First-principles data

Calculations on shandite-type Rh3Pb2Se2 with GGA-PBE (remark: doubtful: it includes the strain energy of another functional's geometry) yield a formation energy of -0.28 eV/atom.
With HSE06@PBE, we obtain for strontium nitride chloride in R-3m, rhombohedral (+1% biaxial strain in the (0001) plane) a theoretical band gap of 3.03 eV.
Calculations on the tin carbide Sn2C3 in R-3m, rhombohedral with LDA (remark: doubtful: it includes the strain energy of another functional's geometry) yield a formation energy of 1.18 eV/atom.
With PET-OMat-S (machine-learned potential), we obtain for Ti4MoCAs4 in P3m1, trigonal an elastic constant C44 of 82.02 GPa, a Poisson's ratio (Hill average) of 0.307, a longitudinal speed of sound in a polycrystal of 5.790 km/s, a transverse speed of sound in a polycrystal of 3.054 km/s and an elastic Debye temperature of 407.6 K.
With PBE+U, we obtain for the strontium manganese oxide Sr2MnO3 in C2/c, monoclinic a largest spin moment on one atom of 4.400 μB.
With GGA-PBEsol, we obtain for Pb2HfSnO6 in I4mm a volume of 13.9 Å³/atom.
With GGA-PBEsol, we obtain for SnGeC2 in Cm, monoclinic (+0.5% biaxial strain in the (001) plane) an electron effective mass of 0.19 m_e.
Calculations on lead metaniobate in R3, rhombohedral with GGA-PBEsol yield a hole mass (harmonic mean over directions) of 2.236 m_e.
With LDA, we obtain for Tl2ClI in R-3m, rhombohedral a density of 7.033 g/cm³, a mean distance to the nearest neighbour of 3.171 Å, a lattice constant a of 4.619 Å, a lattice constant c of 21.89 Å and a mean distance from the Tl site to its 6 nearest neighbours of 3.237 Å.
In the lab, InAs0.50Sb0.50 (alloy, zinc blende, F-43m) shows a band gap of 0.11 eV (film, 5 K, magneto-infrared transmission). Calculations on In2AsSb in P4mm, tetragonal (started as Pmm2) with HSE06 yield a theoretical band gap of 0.00 eV.
Calculations on yttrium tantalate in P21, monoclinic with MACE-MPA-0 (machine-learned potential) yield a bulk modulus of 157 GPa.
With GGA-PBE, we obtain for MgFeO2 in Pmmm (+1% biaxial strain in the (001) plane) a magnetic moment of 0.00 μB/atom.
With revTPSS, we obtain for TaW7 intermetallic in P2/m, monoclinic (-2.25% uniaxial strain along [001]) a density of states within about 0.2 eV of the Fermi level of 0.394 states/eV per atom.
Calculations on β-Li2TiO3 in C2/c (+2% biaxial strain in the (100) plane) with GGA-PBE (remark: doubtful) yield a hole mass (harmonic mean over directions) of 1.253 m_e.
When unstrained SiO2 (P3221) is measured, the highest zone-centre phonon is 1157 cm⁻¹ (1.5 K, infrared reflectivity fit). With GGA-PBEsol, we obtain for low quartz (silica) (-2.4% biaxial strain in the (0001) plane) (remark: without LO-TO splitting) a highest zone-center phonon of 1134 cm-1.
Calculations on the magnesium aluminum zirconium oxide MgAl2ZrO6 in P4/mmm, tetragonal with HSE06@PBE yield a theoretical band gap of 3.87 eV.
Calculations on the tin silicide Sn9Si in R3m, rhombohedral with GGA-PBEsol yield a theoretical band gap of 0.00 eV.
With GGA-PBE, we obtain for In4Ga2Sb3As3 in Cm a density of 5.332 g/cm³, a mean distance to the nearest neighbour of 2.667 Å, a lattice constant a of 19.35 Å, a lattice constant b of 4.427 Å, a lattice constant c of 8.881 Å and a β of the conventional cell of 103.3 °.
With GGA-PBEsol, we obtain for the indium gallium phosphide In3GaP4 in P-43m, cubic (-3% biaxial strain in the (001) plane) a volume of 23.3 Å³/atom.
With PW91, we obtain for ScNbN2O in Cmmm (+1% uniaxial strain along [010]) a theoretical band gap of 1.22 eV.
Calculations on CoPtPdAg intermetallic in Pmmm, orthorhombic with r²SCAN yield a theoretical band gap of 0.00 eV.
Calculations on the indium gallium aluminum oxide In2GaAlO6 in P-6m2, hexagonal (+0.8% uniaxial strain along [0001]) with GGA-PBEsol yield a lattice constant a of 3.285 Å, a lattice constant c of 12.08 Å, a density of 6.211 g/cm³, a mean distance to the nearest neighbour of 1.969 Å, a shortest distance from Ga to its first shell of neighbours of 1.897 Å and a longest distance from Ga to its first shell of neighbours of 1.985 Å.
Experiment gives CdO (Fm-3m) a Debye temperature of 255 K (NaCl type, 298 K, diffraction, X-ray Debye-Waller factors). With AM05, we obtain for cadmium oxide in Fm-3m, cubic a Poisson's ratio (Hill average) of 0.350, a longitudinal speed of sound in a polycrystal of 4.975 km/s, a transverse speed of sound in a polycrystal of 2.389 km/s and an elastic Debye temperature of 339.1 K.
With PET-OMAD-S+D3(BJ) (machine-learned potential), we obtain for zinc silicon nitride in R3m, rhombohedral a formation energy of -0.70 eV/atom.
With GGA-PBEsol, we obtain for the indium aluminum nitride InAlN2 in P3m1, trigonal (-1% biaxial strain in the (0001) plane) an energy relative to the unstrained cell of 2.732 meV/atom and a mean in-plane stress, positive in tension of -3.283 GPa.
Calculations on WMo2N3 in P-6m2 (+2% biaxial strain in the (11-20) plane, other dimensions held) with LDA yield a density of states within about 0.4 eV of the Fermi level of 0.508 states/eV per atom.
Calculations on Na2LiSbO4 in P-6m2 (+1% biaxial strain in the (0001) plane) with GGA-PBEsol yield a volume of 13.1 Å³/atom.
With GGA-PBEsol, we obtain for the barium lead tin oxide Ba2PbSnO6 in Fm-3m, cubic a longitudinal speed of sound in a polycrystal of 5.520 km/s, a transverse speed of sound in a polycrystal of 3.193 km/s and an elastic Debye temperature of 429.3 K.
In experiments on unstrained MgTe (P63mc), a = 4.54, c = 7.395 Å (diffraction). In experiments on unstrained MgTe (β, wurtzite, P63mc), the density is 3.81 g/cm³. With GGA-PBE, we obtain for wurtzite magnesium telluride (-1% biaxial strain in the (0001) plane) a lattice constant a of 4.561 Å, a lattice constant c of 7.561 Å, a density of 3.704 g/cm³, a mean distance to the nearest neighbour of 2.803 Å, a shortest distance from Mg to its first shell of neighbours of 2.803 Å and a longest distance from Mg to its first shell of neighbours of 2.819 Å.
With WC, we obtain for PdCo2Pt3Ni2 in P4mm (remark: doubtful: it includes the strain energy of another functional's geometry) a formation energy of -0.04 eV/atom.
With PET-MAD-S 1.6 (machine-learned potential), we obtain for InGaAl2AsP2Sb in Pm, monoclinic a volume of 24.4 Å³/atom.
With GGA-PBEsol, we obtain for Ti3C2Si in P63/mmc a formation energy of -0.94 eV/atom.